K5AuO2S [P4/mmm]
functional: MACE-MPA-0+D3(BJ) (machine-learned potential)
V/N: 27.0 Å³/atom

BaPt4In [F-43m]
functional: DFT (LDA)
V/N: 18.8 Å³/atom

hexagonal-diamond Ge, +2.4% biaxial strain in the (11-20) plane
functional: optB88-vdW
V/N: 25.2 Å³/atom
experiment: unstrained Ge (Fd-3m): volume = 22.63 Å³/atom (diffraction)

YCuTe2 [P-3m1]
functional: WC
V/N: 24.8 Å³/atom

Al4CO4 [Cmc21]
functional: PET-MAD-S 1.6 (machine-learned potential)
V/N: 12.4 Å³/atom
experiment: volume = 12.46 Å³/atom (diffraction)

K5LiO2Po [P4/mmm]
functional: DFT-PBEsol
V/N: 28.8 Å³/atom

stannite Cu2HgGeTe4
functional: DFT-r2SCAN
V/N: 28.7 Å³/atom

ordered Mg0.75Hg0.25S [Cmmm]
functional: SevenNet-l3i5 (machine-learned potential)
V/N: 19.1 Å³/atom

LaRuSn [P4/nmm]
functional: LAK
V/N: 26.6 Å³/atom

WAlO4 [Cmmm]
functional: r²SCAN-L
V/N: 10.0 Å³/atom
experiment: WAlO4 (C2/m): volume = 9.78 Å³/atom (diffraction)

PdAgO2 [Pmmm], +2% biaxial strain in the (001) plane
functional: BEEF-vdW
V/N: 14.8 Å³/atom

Si5C [I-4m2], +2.25% biaxial strain in the (001) plane
functional: PET-OMAD-S (machine-learned potential)
V/N: 16.8 Å³/atom